Simulation summary

compound & space group & method & remark & result & lab value \\
\hline
Cu4 In1 La1 & F-43m & WC & - & calculated bandgap energy 0.0 eV & - \\
Ag2 Ba1 P2 & I4/mmm & PET-OMAD-S (machine-learned potential) & - & arithmetic mean of the Voigt and Reuss shear moduli 35.89 GPa; E_VRH 92.12 GPa; elastic constant C11 123.0 GPa; elastic constant C12 37.43 GPa; elastic constant C13 51.07 GPa; elastic constant C33 112.2 GPa & - \\
Cd2Mg3ZnTe6 & P1 & DFT-PBEsol & - & hole conductivity effective mass (directional harmonic mean) 0.280 m₀; arithmetic mean of the Voigt and Reuss shear moduli 13.78 GPa; E_VRH 37.06 GPa; largest normal-mode wavenumber at the simulation cell's Brillouin-zone center 259.7 cm-1; alloy formation enthalpy from the Cc parent compounds CdZn2Te3 and CdMg2Te3 4.946 meV atom⁻¹; Poisson's ratio (Voigt–Reuss–Hill average) 0.344 & - \\
zircon-type HfSiO4 & - & OFR2 & - & mean atomic volume 11 A^3/atom & volume = 10.73 Å³/atom (diffraction) \\
Cu2InSnSb2 & R3m & DFT-PBEsol & - & crystallographic density D_x 7.611 g/cm^3; mean nearest-neighbour distance 2.687 angstrom; cell parameter a 4.664 angstrom; lattice constant c 20.99 angstrom; average distance from the Cu site to its 8 nearest neighbors 2.783 angstrom & - \\
Ge1 Sn1 Te2 & P4/mmm & SCAN+rVV10 & doubtful: the cell and its end members may not have kept one structure & alloy formation enthalpy from the Fm-3m parent compounds SnTe and GeTe 27.66 meV atom⁻¹ & - \\
Ag2 Al3 Sr1 & P6/mmm & PET-MAD-S 1.6 (machine-learned potential) & - & arithmetic mean of the Voigt and Reuss shear moduli 36.35 GPa; E_VRH 91.92 GPa; elastic constant C11 103.5 GPa; elastic constant C12 38.39 GPa; elastic constant C13 42.80 GPa; elastic constant C33 135.9 GPa & - \\
SrAuSi & P63/mmc & r2SCAN+SOC & - & mean atomic volume 24 A^3/atom & - \\